Calculated properties

According to GGA-PBEsol, Ru2PtNi in P2/m (at the lattice parameters of Fe2PtNi) has a density of states within about 0.2 eV of the Fermi level of 1.383 states/eV per atom, a mean Fermi velocity of 3.288 10⁵ m/s and a largest spin moment on one atom of 0.000 μB.
At the revPBE level, CoPdPt2Ge2Si2 in I4mm (+1.5% biaxial strain in the (001) plane) shows a density of states within about 0.2 eV of the Fermi level of 0.240 states/eV per atom, an energy relative to the unstrained cell of 4.426 meV/atom and a mean in-plane stress, positive in tension of 3.209 GPa.
According to r²SCAN, CuZr2 in I4/mmm has a density of states within about 0.2 eV of the Fermi level of 0.542 states/eV per atom and a mean Fermi velocity of 4.146 10⁵ m/s.
At the DFT-LDA level, NiW2 in Fm-3m shows a density of states within about 0.2 eV of the Fermi level of 1.235 states/eV per atom and a mean Fermi velocity of 3.925 10⁵ m/s.
At the GGA-PBEsol level, B2 AlPt shows a density of states within about 0.2 eV of the Fermi level of 0.326 states/eV per atom and a mean Fermi velocity of 10.23 10⁵ m/s.
At the WC level, RuMn in Cmmm (remark: not the ground state) shows a density of states within about 0.2 eV of the Fermi level of 1.407 states/eV per atom, a mean Fermi velocity of 3.286 10⁵ m/s, a spin polarisation near the Fermi level of 43.44 % and a largest spin moment on one atom of 2.814 μB.
According to GGA-PBEsol, CsCl-type iron monoaluminide has a density of states within about 0.2 eV of the Fermi level of 1.071 states/eV per atom, a mean Fermi velocity of 3.213 10⁵ m/s, a spin polarisation near the Fermi level of -72.64 % and a largest spin moment on one atom of 0.734 μB. As measured, it has an ordered moment of 0 μB (for Fe).
According to r2SCAN+rVV10, Mo4O5 in I4/m (on the lattice of Ti4O5) has a density of states within about 0.2 eV of the Fermi level of 0.478 states/eV per atom.
According to DFT-LDA, TiAlN in P31m has a density of states within about 0.2 eV of the Fermi level of 0.420 states/eV per atom.
At the GGA-PBE level, Ge3C in P3m1 (biaxially strained by -1.6% in the (0001) plane) shows a density of states within about 0.2 eV of the Fermi level of 0.221 states/eV per atom, an energy relative to the unstrained cell of 5.289 meV/atom and a mean in-plane stress, positive in tension of -2.815 GPa.
According to GGA-PBEsol, Sr2TiRuO6 in P4/mmm (biaxially strained by -2.4% in the (100) plane) has a density of states within about 0.2 eV of the Fermi level of 0.350 states/eV per atom and a largest spin moment on one atom of 0.000 μB.
At the GGA-PBE level, ordered W0.5Mo1.5N in Imm2 (ε_biax = +3% in the (001) plane, all other strains zero) shows a density of states within about 0.2 eV of the Fermi level of 0.612 states/eV per atom, an energy relative to the unstrained cell of 47.42 meV/atom and a mean in-plane stress, positive in tension of 18.95 GPa.
At the GGA-PBE level, B2 ScCd in Pm-3m shows a density of states within about 0.2 eV of the Fermi level of 1.061 states/eV per atom and a mean Fermi velocity of 3.322 10⁵ m/s.
At the optB88-vdW level, MnFeSe2 in P-3m1 (-2.4% uniaxial strain along [0001]) (remark: doubtful) shows a density of states within about 0.2 eV of the Fermi level of 0.429 states/eV per atom and a spin polarisation near the Fermi level of 34.08 %.
According to DFT-LDA, NbMoS2Se2 in P3m1 has a density of states within about 0.2 eV of the Fermi level of 0.473 states/eV per atom.
According to r²SCAN, ZnSe in P63/mmc (remark: doubtful) has a density of states within about 0.2 eV of the Fermi level of 0.034 states/eV per atom.
At the GGA-PBEsol level, CoFe in Cmmm (+2.25% axial strain along [001] at fixed cross-section) shows a density of states within about 0.2 eV of the Fermi level of 0.886 states/eV per atom, a mean Fermi velocity of 3.590 10⁵ m/s, a spin polarisation near the Fermi level of -61.37 %, a largest spin moment on one atom of 2.585 μB, an energy relative to the unstrained cell of 5.676 meV/atom and a uniaxial stress, positive in tension of 8.149 GPa. When unstrained CoFe (ordered CsCl type, Pm-3m) is measured, the ordered moment is 3.05 μB (for Fe, approximate).
According to GGA-PBEsol, gold diantimonide (AuSb2) in Fm-3m (at the lattice parameters of AuGa2) has a density of states within about 0.2 eV of the Fermi level of 0.436 states/eV per atom, an elastic constant C11 of 316.6 GPa, an elastic constant C12 of 314.2 GPa and an elastic constant C44 of -19.39 GPa.
At the GGA-PBE level, LaPrV2O6 in P4/mmm shows a density of states within about 0.2 eV of the Fermi level of 1.235 states/eV per atom, a spin polarisation near the Fermi level of 74.78 % and a largest spin moment on one atom of 2.250 μB.
At the PBE+D3(BJ) level, Ba3PbO in Pm-3m (on the lattice of Sr3PbO) shows a density of states within about 0.2 eV of the Fermi level of 0.198 states/eV per atom, a shear modulus (Hill average) of 41.77 GPa, a Young's modulus (Hill average) of 106.7 GPa, an elastic constant C11 of 149.3 GPa, an elastic constant C12 of 44.99 GPa and an elastic constant C44 of 36.00 GPa.
At the r²SCAN level, layered LiMoO2 in R-3m shows a density of states within about 0.2 eV of the Fermi level of 0.240 states/eV per atom and a mean Fermi velocity of 6.967 10⁵ m/s.
At the r²SCAN level, CdPb3Te4 in Pm-3m (ε_biax = +2.4% in the (001) plane, all other strains zero) (remark: doubtful: the k-mesh, or the interpolation on it, may be too coarse) shows a density of states within about 0.2 eV of the Fermi level of 0.070 states/eV per atom.
At the GGA-PBEsol level, ordered Si0.5Sn0.5 in I-4m2 shows a density of states within about 0.2 eV of the Fermi level of 0.390 states/eV per atom and a mean Fermi velocity of 12.69 10⁵ m/s.
According to GGA-PBEsol, VTaSi2 in Cmmm (remark: doubtful) has a density of states within about 0.2 eV of the Fermi level of 0.594 states/eV per atom.